{"compound": "InAl3As2Sb2", "space_group": "Pmm2", "method": "DFT-HSE06", "calculated band gap Eg [eV]": 1.08}
{"compound": "Ga2AlN3 (gallium aluminum nitride)", "space_group": "P63mc", "system": "substitutional Hg on the Ga site (site 1 of 2), 1 of 12 replaced", "method": "DFT-PBE", "calculated largest eigenvalue gap in the neighborhood of the Fermi level [eV]": 1.636, "calculated occupied-unoccupied gap [eV]": 0.000, "experiment": "Ga2AlN3 (alloy, P63mc): band gap = 4.09 eV (film, photoluminescence peak)"}
{"compound": "PZT 50/50", "space_group": "Pmm2", "system": "substitutional Bi on the Pb site, with 25% bismuth", "method": "PW91", "calculated largest eigenvalue gap in the neighborhood of the Fermi level [eV]": 2.357, "calculated occupied-unoccupied gap [eV]": 0.000}
{"compound": "intermetallic Cr3Ga", "space_group": "Pm-3n", "method": "PET-OMat-S (machine-learned potential)", "formation energy from the elements [eV atom⁻¹]": 0.02, "experiment": "formation enthalpy = -47.2 kJ/mol (powder, 298 K, direct synthesis calorimetry)"}